Simulation summary

GGA-PBEsol predicts that Al4As3Sb in Cm (+4.5% biaxial strain in the (010) plane, other dimensions held) has a mean nearest-neighbour distance of 2.554 Å, a shortest As nearest-neighbour distance of 2.524 Å and a longest center-to-vertex distance in the As coordination polyhedron of 2.603 Å.
SevenNet-0+D3(BJ) (machine-learned potential) predicts that Mg2CdZn2O5 in R3m (-1% uniaxial strain along [11-20]) has an atomic volume of 12.9 Å^3/atom.
r²SCAN predicts that cubic KLaHf2O6 in Fm-3m, #225 has a computed bandgap energy of 3.19 eV.
GGA-PBE predicts that orthorhombic Hg2Zn3SeTe4 in Imm2, #44 (under biaxial strain of -1.5% in the (001) plane) (remark: doubtful) has an elastic strain energy of 2.292 meV atom⁻¹.
GGA-PBE predicts that Al5PAs2Sb2 in Cm (-2.4% uniaxial strain along [001]) has an atomic volume of 25.0 Å^3/atom.
MACE-MPA-0 (machine-learned potential) gives orthorhombic ZrGeO4 in Cmmm, #65 a formation energy per atom of -2.56 eV per atom.
SevenNet-l3i5 (machine-learned potential) gives Fe2CoPd in P4/mmm (remark: doubtful: it relaxed to a cell whose proportions differ from the given one's by over 8%) a G_VRH of 60.26 GPa, a VRH Young's modulus of 159.2 GPa, a C11 of 263.9 GPa, a C12 of 36.60 GPa, a C13 of 133.9 GPa and a C33 of 203.2 GPa.
MACE-MPA-0 (machine-learned potential) predicts that orthorhombic PdNiSi2 in Pmc21, #26 (-1% [001] uniaxial strain) has an elastic strain energy of 0.682 meV atom⁻¹ and a uniaxial stress σ (positive in tension) of -1.634 GPa.
SevenNet-l3i5+D3(BJ) (machine-learned potential) gives zinc-blende InAs in F-43m (-2% biaxial strain in the (001) plane) an atomic volume of 28.1 Å^3/atom. When unstrained InAs (F-43m) is measured, the volume is 27.79 Å³/atom (diffraction).
DFT-LDA predicts that Cu2FeSnSe4 in I-42m has an electronic DOS in a window of about ±0.4 eV centered on the Fermi energy of 0.485 states/eV per atom and a maximum site-projected spin moment of 2.877 Bohr magnetons.
rVV10 predicts that orthorhombic BiTeBr in Pnma, #62 has a hole conductivity effective mass (directional harmonic mean) of 2.308 m_0.
GGA-PBEsol predicts that tetragonal BiNb2Ge2Sb in P4mm, #99 (+1.6% biaxial (100) strain at constant perpendicular cell length) has a mean nearest-neighbour distance of 2.778 Å, a shortest Ge nearest-neighbour distance of 2.664 Å and a longest center-to-vertex distance in the Ge coordination polyhedron of 2.773 Å.
PET-MAD-S 1.6 (machine-learned potential) gives Os4Li3Si3 in C2/m a lowest zone-center optical phonon frequency (negative if imaginary) of 92.86 cm^-1.
GGA-PBEsol predicts that Sn4S5SeTe2 in Cm (+4.5% biaxial strain in the (010) plane, other dimensions held) has an elastic strain energy of 19.68 meV atom⁻¹ and an average in-plane stress (σxx + σyy)/2 (tensile > 0) of 2.368 GPa.
GGA-PBE gives SiGe in P3m1 (at 1 GPa) (remark: without LO-TO splitting) a highest optical phonon frequency at Γ of 471 cm^-1. As measured, Si0.5Ge0.5 (diamond-type random alloy, Fd-3m) has a highest zone-centre phonon of 490 cm⁻¹ (film, 300 K, Raman scattering).
PBE+U gives orthorhombic CsCrW2O8 in Pccm, #49 an atomic volume of 15.8 Å^3/atom.
GGA-PBEsol gives monoclinic SnSi5Ge6 in C2, #5 a lowest zone-center optical phonon frequency (negative if imaginary) of 71.00 cm^-1.
DFT-LDA gives orthorhombic SiS2 in Ibam, #72 (under an applied pressure of 4 GPa) a computed bandgap energy of 1.99 eV.
PET-MAD-S 1.6+D3(BJ) (machine-learned potential) predicts that ZrTiO4 in Cmmm (+0.75% uniaxial strain along [001]) (remark: without LO-TO splitting) has a highest optical phonon frequency at Γ of 800 cm^-1. Measurements on unstrained ZrTiO4 (alloy, Pbcn) find a highest zone-centre phonon of 799 cm⁻¹ (Raman spectroscopy).
HSE06@PBE predicts that griceite (LiF) has a computed bandgap energy of 11.62 eV. Measurements on it find a band gap of 13.6 eV (NaCl structure).
DFT-LDA predicts that cubic Fe3Pt in Pm-3m, #221 (remark: doubtful) has an atomic volume of 11.0 Å^3/atom.
MACE-MPA-0 (machine-learned potential) predicts that trigonal In2GaSb3 in P3m1, #156 has a G_VRH of 19.40 GPa, a VRH Young's modulus of 50.63 GPa, a C11 of 74.55 GPa, a C12 of 29.67 GPa, a C13 of 24.67 GPa and a C33 of 82.28 GPa.
PBE+D4 predicts that monoclinic AlGaO3 in Cm, #8 has an electron band mass of 0.41 m_0.
PET-MAD-S 1.6 (machine-learned potential) predicts that Hf3MoN4 in Pmn21 (+2.4% uniaxial strain along [001], other dimensions held) has an elastic strain energy of 9.444 meV atom⁻¹ and a uniaxial stress σ (positive in tension) of 11.10 GPa.